Calculated properties

r²SCAN predicts that monoclinic NpPt$_{2}$Ge$_{2}$ (space group #14) has an average volume per atom of 18.9 Å^3/atom.
r²SCAN predicts that monoclinic Na$_{2}$CoFe$_{2}$O$_{5}$ (space group #9) has an average volume per atom of 12.9 Å^3/atom.
Measurements on In2Se3 (R-3m) find a volume of 27.85 Å³/atom (diffraction). r²SCAN+rVV10 predicts that trigonal In$_{2}$Se$_{3}$ (space group #164) has an average volume per atom of 25.9 Å^3/atom.
r²SCAN predicts that cubic Ca$_{3}$In (space group #225) has an average volume per atom of 32.5 Å^3/atom.
GGA-PBE predicts that GdFeSi (space group P4/nmm) has an average volume per atom of 18.1 Å^3/atom.
r²SCAN gives trigonal CsSc(SO$_{4}$)$_{2}$ (space group #164) an average volume per atom of 17.1 Å^3/atom.
r²SCAN gives trigonal TlSn$_{2}$F$_{5}$ (space group #143) an average volume per atom of 19.7 Å^3/atom.
GGA-PBE predicts that orthorhombic CsGeF$_{5}$ (space group #20) has an average volume per atom of 19.1 Å^3/atom.
r²SCAN+U gives rhombohedral Ni$_{12}$Fe$_{11}$TiO$_{32}$ (space group #155) an average volume per atom of 10.3 Å^3/atom.
r²SCAN predicts that LaNbSi (space group P4/nmm) has an average volume per atom of 23.4 Å^3/atom.
r²SCAN gives orthorhombic Ba$_{2}$SbAs (space group #19) an average volume per atom of 40.1 Å^3/atom.
r²SCAN gives monoclinic Cs$_{6}$Cr$_{5}$S$_{8}$ (space group #8) an average volume per atom of 30.9 Å^3/atom.